{"compound": "Sr2RuAuSi2", "space_group": "P-4m2", "method": "DFT (PBEsol)", "electrical resistivity at 300 K [μΩ·cm]": 31}
{"compound": "TaAl", "space_group": "P2_1/m", "method": "DFT (PBEsol)", "electrical resistivity at 300 K [μΩ·cm]": 26, "expt.": "TaAl (phase not stated): resistivity 27 μΩ cm"}
{"compound": "HfPtAg2", "space_group": "I4/mmm", "method": "DFT (PBEsol)", "electrical resistivity at 300 K [μΩ·cm]": 30}
{"compound": "AlB2-type MgB2", "space_group": "P6/mmm", "method": "DFT (PBEsol)", "remark": "doubtful", "electrical resistivity at 300 K [μΩ·cm]": 6, "expt.": "resistivity 9.6 μΩ cm (polycrystal, 300 K)"}